DFT results

When ScSbIn2O6 (R3) (2/2 SL) is calculated with PBEsol0, the computed E_gap is 3.09 eV. When Li2TaNbO4 (P-3m1) (2 + 2 superlattice) is calculated with HSE06, the E_form is -2.52 eV/atom. We ran LDA on ScInN2 (Cmmm) (1/1 SL) and found that its atomic volume is 15.0 Å³ per atom. When Cs2NiRhS4 (P2/m) (1/1 SL) is calculated with r²SCAN+rVV10, the net magnetization is 0.12 μ_B/atom. When NiSnN2 (I-42d) is calculated with PBEsol+DMFT, the maximum long-time d-shell magnetic moment in the paramagnetic phase is 1.752 μB and the instantaneous d-shell moment (maximum over sites) is 1.842 μB. We ran PET-OMat-S+D3(BJ) (machine-learned potential) on RbCsKCu3P2 (R-3m) (2 + 2 superlattice) and found that its E_form is -0.25 eV/atom. When Cr2B3 (Cmcm) is calculated with RPA@r²SCAN (remark: doubtful: it includes the strain energy of another functional's geometry), the E_form is -0.39 eV/atom. We ran PBEsol on Ba2Zn (I4/mmm) and found that its computed E_gap is 0.00 eV. When Cr3Co (Pm-3n) is calculated with MS0, the net magnetization is 0.54 μ_B/atom. When Ti2ON (P-62m) (2/2 SL) is calculated with PBEsol, the N(E) within ~0.4 eV of E_F is 0.500 states/eV per atom. We ran HSE06 on Hf2Zn (I4/mmm) and found that its N(E) within ~0.4 eV of E_F is 0.500 states/eV per atom. When FeMoCoPt (P4/nmm) (1 + 1 superlattice) is calculated with PBEsol, the E_form is -0.12 eV/atom. We ran r2SCAN on ZnIn2GeAs2P2 (Fmm2) (1/1 SL) and found that its computed E_gap is 0.63 eV. When Ga2AlBP3Sb (P3m1) (2/2 SL) is calculated with HSE06, the N(E) within ~0.4 eV of E_F is 0.113 states/eV per atom. When BaSrCa2Ag2 (Amm2) (1/1 SL) is calculated with optPBE-vdW, the N(E) within ~0.4 eV of E_F is 0.941 states/eV per atom. We ran PBEsol on CdHgC2N4 (P-3m1) (3/3 SL) and found that its electron effective mass is 0.97 m0. When LaCeCu2Si2 (P-3m1) (1 + 1 superlattice) is calculated with MACE-MPA-0 (machine-learned potential), the arithmetic mean of the Voigt and Reuss shear moduli is 35.21 GPa, the Young's modulus (Voigt–Reuss–Hill average) is 90.20 GPa, the highest Γ-point phonon frequency of the simulation cell is 254.8 cm^-1, the Poisson's ratio from the Hill-averaged bulk and shear moduli is 0.281, the longitudinal sound velocity v_l (polycrystalline) is 4.329 km s⁻¹ and the transverse acoustic velocity v_T in polycrystalline form is 2.389 km s⁻¹. In experiments on Ta3Sb (Pm-3n), the band gap is 0 eV (A15, a metal, no gap). We ran HSE06 on Ta3Sb (Pm-3n) and found that its computed E_gap is 0.00 eV. We ran r2SCAN on Mg2LiY (P4/mmm) (4/4 SL) and found that its E_form is -0.07 eV/atom. We ran r2SCAN on NbCoSi (Pnma) and found that its atomic volume is 13.2 Å³ per atom. Experiment gives BiSeI (Pnma) a formation enthalpy of -0.355 eV per atom (at 298 K, by electromotive force measurements). We ran rVV10 on BiSeI (bismuth selenide iodide) (P63mc) (remark: doubtful: it includes the strain energy of another functional's geometry) and found that its E_form is -0.58 eV/atom. We ran PBEsol on Pb3SeSI2 (P2/m) (2/2 SL) and found that its hole effective mass (harmonic mean over directions) is 0.403 m0. We ran rev-vdW-DF2 on ZrTaNbMoS8 (Cm) (1/1 SL) and found that its E_form is -1.19 eV/atom. When Ta3FeNi (Cmmm) (1 + 1 superlattice) is calculated with HSE06, the N(E) within ~0.4 eV of E_F is 0.610 states/eV per atom, the spin polarisation in the vicinity of the Fermi level is -11.99 % and the largest local magnetic moment (spin contribution) is 2.628 μB. When AgAlO2 (P63/mmc) is measured, the volume is 11.09 Å³/atom (diffraction). When delafossite AgAlO2 (R-3m) is calculated with PBEsol, the atomic volume is 11.0 Å³ per atom. We ran HSE06 on Pd2NiPtSi2 (P21/m) (2/2 SL) and found that its N(E) within ~0.4 eV of E_F is 0.135 states/eV per atom. We ran PET-OMat-S (machine-learned potential) on Zn2Sn2PBi2Sb (P1) and found that its atomic volume is 31.7 Å³ per atom. When an ultrathin sheet of LaFI2 (bilayer, one layer rotated by 180°, I directly above F) is calculated with rev-vdW-DF2, the ionization potential is 6.57 eV. When Ag2AlGaO4 (R-3m) (2/2 SL) is calculated with HSE06, the computed E_gap is 2.33 eV. We ran r2SCAN on NbVFe (P4/mmm) (1/1 SL) (remark: doubtful) and found that its E_form is 0.00 eV/atom. We ran PBEsol on ZrNiAuAl (P-3m1) and found that its N(E) within ~0.4 eV of E_F is 0.491 states/eV per atom. When TiNbMoCu (Pmmm) (1/1 SL) is calculated with r2SCAN, the average distance from Nb to its 14 nearest neighbors is 2.924 Å.